Simulation summary

With r2SCAN+rVV10+SOC, we obtain for Sn5PbSiO8 (P-4m2) (middle one of the dopant pairs) (remark: doubtful: it includes the strain energy of another functional's geometry) a pair binding energy (negative = bound) of 0.048 eV.
Calculations on the (0001) surface of SiGe (P-6m2) (d_slab = 6.4 Å, hydrogen termination) with DFT (r2SCAN) yield an electron affinity (EA) of 3.44 eV.
Calculations on a neutral vacancy on the Te sublattice in MgHgTe2 (P-4m2) (supercell size: 32 atoms, reference: pure elements) with hybrid DFT (HSE06) (remark: doubtful: it includes the strain energy of another functional's geometry) yield an E_f of 2.47 eV.
With hybrid DFT (HSE06), we obtain for substitutional In on the Cd site (site 1 of 4) in Cd4Hg4S5Te3 (Pm) (1-in-8 replacement) a calculated highest occupied to lowest unoccupied eigenvalue gap of 0.000 eV.
In the lab, ZrS2 (P-3m1) shows an ionisation energy of 6.9 eV (single crystal, (001) face, photoemission threshold). With DFT (r2SCAN), we obtain for the (001) surface of ZrS2 (Fd-3m) (12.9 Å thick layer) a VBM depth below vacuum of 6.10 eV.
With rVV10, we obtain for HfSnSSe3 (Pm) an enthalpy of formation of -0.83 eV per atom.
With hybrid DFT (HSE06), we obtain for Sr8Te3SeH8 (C2/m) (remark: doubtful) an electron effective mass m* of 0.39 m₀.
With DFT (LDA), we obtain for a neutral vacancy on the I sublattice in CoTeI (Pmmn) (24-atom simulation cell) a density of electronic states g(E) within roughly 0.4 eV on either side of the Fermi level of 0.814 states/eV per atom.
Calculations on the (100) surface of CoNi3 (Imm2) (4.9 Å thick layer) with DFT (PBEsol) yield a density of electronic states g(E) within roughly 0.2 eV on either side of the Fermi level of 1.661 states/eV per atom, a near-E_F spin polarization of -79.35 % and a maximum local spin moment of 1.991 μB.
Calculations on the (111) surface of MgGa3 (Pm-3m) (7.2 Å thick layer) with DFT (r2SCAN) yield an E_surf of 0.57 J m-2.
Calculations on Cs2GeF2Br3Cl (Fmm2) with hybrid DFT (HSE06) yield a calculated E_g of 3.68 eV.
Calculations on Sn3Te4 (R-3m) with HSEsol yield a density of electronic states g(E) within roughly 0.4 eV on either side of the Fermi level of 0.426 states/eV per atom.
With DFT (LDA), we obtain for substitutional As on the S site in alpha-YSF (P4/nmm) (1-in-8 replacement) a net spin magnetisation per cell of 1 μB and a maximum local spin moment of 0.608 μB.
Calculations on Mn9SiGe2 (P-3m1) with DFT (r2SCAN) yield a mean atomic volume of 13.3 Å3/atom.
With DFT (r2SCAN), we obtain for N substituting for O in Sr2ZrMnO6 (Fm-3m) (1 in 24) (remark: not the ground state) a unit cell dimension a of 7.923 Å, a mean dopant-site bond length (CN = 2) of 1.960 Å and a volume change per atom of 0.380 %.
With DFT (r2SCAN), we obtain for Mg2CdZnO4 (I-42m) an enthalpy of formation of -2.11 eV per atom.
With hybrid DFT (HSE06), we obtain for the (100) surface of SrRhGe3 (I4mm) (6.6 Å thick layer) a work function of 3.74 eV.
With hybrid DFT (HSE06), we obtain for the (11-20) surface of UBi2O6 (P-3m1) (3.9 Å film) an avg. NN distance r_NN of 2.088 Å, a z_max − z_min of the slab's atomic positions of 2.446 Å and a shortest interatomic distance d_min of 1.995 Å.
Calculations on the (110) surface of ZrW4Mo5 (P4/mmm) (8.9 Å thick layer) with PET-MAD-S 1.6 (machine-learned potential) yield an E_surf of 2.99 J m-2.
Calculations on a sheet of CaSb2F12 (C2) (2-layer stack) with r2SCAN+D3(BJ) yield an electron affinity (EA) of 5.39 eV.
With HISS, we obtain for the (100) surface of TiCu2 (Cmcm) (15.7 Å thick layer) (remark: doubtful: it includes the strain energy of another functional's geometry) an E_surf of 2.41 J m-2.
Calculations on the (110) surface of B19 WIr (5.9 Å thick layer) with r2SCAN+SOC yield a work function of 4.69 eV.
With SCAN+rVV10, we obtain for a neutral vacancy on the Cu sublattice in Au2CuSn3 (P312) (supercell size: 36 atoms, reference: pure elements) (remark: doubtful: it includes the strain energy of another functional's geometry) an E_f of 0.24 eV.
In experiments on LiInSe2 (Pna21), the Debye temperature is 265 K (calorimetric, adiabatic microcalorimetry from 2 K). With MACE-MPA-0 (machine-learned potential), we obtain for LiInSe2 (I41/amd) an elastic constant C44 of 18.33 GPa, an isotropic Poisson ratio (VRH) of 0.250, a polycrystalline P-wave velocity of 3.474 km s⁻¹, a transverse acoustic velocity v_T in polycrystalline form of 2.005 km s⁻¹ and a Debye temperature from elastic constants of 234.7 K.